Computed values

Ge5SiN8 (I-4) by MACE-MPA-0+D3(BJ) (machine-learned potential) => bulk modulus 196 GPa
delafossite AgLuO$_{2}$ (R-3m) by optB88-vdW (remark: doubtful: the cell isn't fully relaxed; without LO-TO splitting) => top optical phonon 588 cm-1
platinum by GFN1-xTB (tight binding) => elastic constant C11 196.9 GPa, elastic constant C12 189.0 GPa, elastic constant C44 -15.83 GPa; vs expt.: C11 = 348.7 GPa (single crystal, 300 K, inelastic X-ray scattering), C12 = 245.8 GPa (single crystal, 300 K, inelastic X-ray scattering), C44 = 76.5 GPa (fcc)
PtHfS$_{4}$ (P3m1) by r2SCAN+rVV10 => calculated smallest direct gap 1.734 eV
NiZr (Pm-3m) by WC => calculated band gap 0.00 eV; vs expt.: NiZr (CrB type, Cmcm): band gap = 0 eV (a metal, no gap)
cubic KCdF3 (Pm-3m) by DFT-HSE06 => calculated smallest direct gap 6.686 eV
WMoO6, sheet, +4.5% biaxial strain in its plane by DFT-PBE => calculated band gap 2.03 eV
CoLiOSe (R3m), P = 1.5 GPa by PET-OMat-S (machine-learned potential) => volume 12.3 Å³/atom
CoNiO2 (P2/m), -2.4% biaxial strain in the (001) plane by rigid-ion Morse (force field) (remark: doubtful: it relaxed to a cell whose proportions differ from the given one's by over 8%) => volume 9.1 Å³/atom
ScSbSeTe$_{2}$, 2D sheet by DFT-HSE06 => calculated smallest direct gap 1.734 eV
Sn$_{2}$CSiO$_{8}$ (C2), (100)-plane biaxial strain: +1% by DFT-PBE (remark: doubtful) => hole mass (harmonic mean over directions) 6.221 m_e
Al$_{2}$ScYO$_{6}$ (P-3m1) by DFT-PBE => energy of formation -3.24 eV/atom